Computed values

Crystal	Space group	Case	Functional	Remark	Result	experiment
2H-LiNbS2	P63/mmc	at 8 gigapascals	PBE	-	volume 14.6 A^3/atom	LiNbS2 (P63/mmc) at ambient pressure: volume 15.49 Å³/atom (diffraction)
hexagonal Eu4Zn3Si5	P-6m2	-	PBE+U	-	volume 23.0 A^3/atom	-
TaWSe4	-	2D slab, keeping the TaWS4 lattice	PBE	-	electronic density of states near the Fermi level (within about 0.2 eV) 0.652 states/eV per atom	-
hexagonal HfTiN2	P-6m2	(11-20) in-plane biaxial strain of -1%	PBEsol	-	volume 10.2 A^3/atom	-
tetragonal Si3GeSn2	I-4m2	-	PBEsol	-	volume 25.0 A^3/atom	-
monoclinic Nb3CN2	C2/m	(001) in-plane biaxial strain of -2.25%	LDA	-	electronic density of states near the Fermi level (within about 0.4 eV) 0.413 states/eV per atom	-
NbWS4	-	2D slab	LDA (VWN)	-	electronic density of states near the Fermi level (within about 0.2 eV) 0.458 states/eV per atom	-
monoclinic Li3V3S5Se	Cm	-	PET-OMAD-S (machine-learned potential)	without LO-TO splitting	highest-frequency Γ mode without LO–TO splitting 459 cm⁻¹	-